Computed values

LiO (P42/mnm) by PBEsol+D3(BJ) (remark: doubtful: it relaxed to a cell whose proportions differ from the given one's by over 8%) => calculated band gap 3.0 eV [experimental value: LiO (P63/mmc): optical gap 3.0 eV (powder, 295 K, UV/Vis diffuse reflectance)]
Zr2MgAl (Cmmm), on the lattice of Zr2ZnAl by r2SCAN => calculated band gap 0.0 eV
B2NP (P-4m2), (001) in-plane biaxial strain of +1.6% by HSE06@PBE => calculated band gap 1.3 eV
Al3BSb2As2 (Amm2) by r2SCAN => calculated band gap 0.0 eV
zinc-blende GaAs (F-43m) by MN12-SX => calculated band gap 1.2 eV [experimental value: band gap 1.43 eV (bulk)]
SrBaTe2 (P4/mmm) by B3PW91 => calculated band gap 2.8 eV
Hf3S2SeTe3 (R3) by r²SCAN+rVV10 (remark: doubtful: so small a gap may close between the k-points) => calculated band gap 0.0 eV
In5CuS4Se4 (P-42m) by DD-r²SCANH => calculated band gap 1.3 eV [experimental value: In5CuS4Se4 (phase not stated): band gap 1.3 eV (film, spray pyrolysis)]
ZrNbGa4 (F-43m) by PBEsol => calculated band gap 0.0 eV
TiLi2K2Se4 (C222), at the lattice parameters of K2Li2TiTe4 by HSE06 => calculated band gap 3.1 eV
InSbS4 (P2/m) by r²SCAN+D3(BJ) => calculated band gap 0.6 eV
Y2O2S (C2/c) by r2SCAN => calculated band gap 3.6 eV [experimental value: Y2O2S (P-3m1): band gap 4.7 eV]
Ga4InMgO8 (F-43m) by HSE12s => calculated band gap 0.0 eV
AlScN2 (P-4m2), at 3 GPa by B3LYP => calculated band gap 3.9 eV
hexagonal ZnTe (P63mc), under biaxial strain of +3% in the (11-20) plane, other dimensions fixed by PBEsol+D3(BJ) => calculated band gap 1.1 eV [experimental value: ZnTe (P63mc): band gap 2.3 eV (nanostructure, micro-photoluminescence of single nanowires at room temperature)]
Ta6O (C2/m), under biaxial strain of +2.4% in the (001) plane, other dimensions fixed by HSE06 => calculated band gap 0.0 eV
In2Cu2B (Immm) by PBEsol => calculated band gap 0.0 eV
AlInSc2N4 (R-3m), under biaxial strain of +1.5% in the (0001) plane, other dimensions fixed by rMS-RPBEl => calculated band gap 1.7 eV
2H-MoTe2 (P63/mmc) by r²SCAN+rVV10 => calculated band gap 0.9 eV [experimental value: band gap 1.0 eV (2H, indirect, bulk)]
HfLi2Cl6 (R-3), -3% uniaxial deformation along [11-20], cell otherwise fixed by HSE06+D3 => calculated band gap 5.5 eV
fct PtCo by PBEsol => calculated band gap 0.0 eV [experimental value: PtCo (phase not stated): band gap 0 eV (metallic, no gap)]
Zn4SSe2Te (P-4m2) by GAM => calculated band gap 1.0 eV
PbCdSSe (C2/m) by vdW-DF2 => calculated band gap 0.9 eV
In4N3Sb (R3m) by HSE06 => calculated band gap 0.0 eV
Bi2Te2O7 (C2/m), -1% uniaxial strain along [100] by HSE06 => calculated band gap 3.6 eV
Te2O3F2 (P-1) by RS-DDH => calculated band gap 5.4 eV
ZnCd2MgO4 (Imma) by r²SCAN+rVV10 => calculated band gap 1.0 eV
NH4Br (Imm2) by HSE06 (remark: doubtful: the pseudopotential, basis or grid may have caused an error) => calculated band gap 7.2 eV
Hg4S2SeTe (Cm) by MS0 => calculated band gap 0.0 eV
SnTiSe4 (C2/m), (100) in-plane biaxial strain of +1.2% by HSEsol+SOC => calculated band gap 0.0 eV
PtRhIrNb (Pmmm) by HSE06 => calculated band gap 0.0 eV
LaHS2 (P21/m) by r²SCAN+D3(BJ) => calculated band gap 2.7 eV